YInO3 in R32; r2SCAN; elastic stiffness c33: 202.8 GPa; elastic stiffness c44: 64.33 GPa; Poisson's ratio (Hill): 0.326; polycrystalline longitudinal sound velocity: 6.356 km s⁻¹; polycrystalline transverse sound velocity: 3.232 km s⁻¹; Debye temperature ΘD from the average sound velocity: 450.6 K
ThRu2Ge2 in I4/mmm; PBEsol; elastic stiffness c33: 260.6 GPa; elastic stiffness c44: 76.49 GPa; Poisson's ratio (Hill): 0.306; polycrystalline longitudinal sound velocity: 4.996 km s⁻¹; polycrystalline transverse sound velocity: 2.643 km s⁻¹; Debye temperature ΘD from the average sound velocity: 336.6 K
wurtzite aluminium antimonide; revPBE+D3(BJ); elastic stiffness c33: 122.5 GPa; elastic stiffness c44: 23.99 GPa; Poisson's ratio (Hill): 0.277; HV (empirical estimate): 4.593 GPa; polycrystalline longitudinal sound velocity: 4.761 km s⁻¹; polycrystalline transverse sound velocity: 2.645 km s⁻¹ [measured: AlSb (F-43m): Poisson's ratio = 0.268 (isotropic average of measured elastic constants), Knoop hardness = 4 GPa, longitudinal speed of sound = 4.85 km/s (298 K), transverse speed of sound = 2.84 km/s]
alpha-germanium(II) telluride in R3m, #160; LDA; elastic stiffness c33: 64.17 GPa; elastic stiffness c44: 46.52 GPa; Poisson's ratio (Hill): 0.197; polycrystalline longitudinal sound velocity: 3.862 km s⁻¹; polycrystalline transverse sound velocity: 2.372 km s⁻¹; Debye temperature ΘD from the average sound velocity: 265.2 K [measured: Poisson's ratio = 0.27 (resonant ultrasound spectroscopy at room temperature), longitudinal speed of sound = 2.98 km/s (polycrystal, 300 K, resonant ultrasound), transverse speed of sound = 1.959 km/s (rhombohedral, ceramic, 300 K, ultrasonic flaw detector), Debye temperature = 205 K (trigonal, distorted NaCl, calorimetric, 3-D Debye fit to heat capacity, 50 K to room temperature)]
ordered Si0.5Ge0.5 in P3m1, #156; LDA; elastic stiffness c33: 188.0 GPa; elastic stiffness c44: 48.13 GPa
ordered W0.5Mo0.5SeTe in P-6m2, #187; rVV10; elastic stiffness c33: 53.28 GPa; elastic stiffness c44: 15.17 GPa; Poisson's ratio (Hill): 0.230
ZrSiTe (zirconium silicon telluride) in P4/nmm, #129; r2SCAN (remark: doubtful: it relaxed to a cell whose proportions differ from the given one's by over 8%); elastic stiffness c33: 27.52 GPa; elastic stiffness c44: 21.04 GPa; Poisson's ratio (Hill): 0.176; polycrystalline longitudinal sound velocity: 3.881 km s⁻¹; polycrystalline transverse sound velocity: 2.433 km s⁻¹; Debye temperature ΘD from the average sound velocity: 280.0 K
PbCdS2 in P4/mmm, #123; r²SCAN+rVV10; elastic stiffness c33: 146.1 GPa; elastic stiffness c44: 22.91 GPa